Computed values

When sodium diselenide in #64 is calculated with PBEsol, the mean atomic volume is 23 Å3/atom. We ran r2SCAN on lanthanum indate in #194 and found that its mean atomic volume is 16 Å3/atom. As measured, LaInO3 (Pnma) has a volume of 13.97 Å³/atom (295 K, diffraction). When Au1 Co2 Fe2 Ti1 in #44 is calculated with PBEsol (remark: doubtful), the mean atomic volume is 12 Å3/atom. When Cd1 Pb1 Sn2 Te4 in #10 (under uniaxial strain of -0.8% in the [001] direction) is calculated with PBEsol, the mean atomic volume is 31 Å3/atom.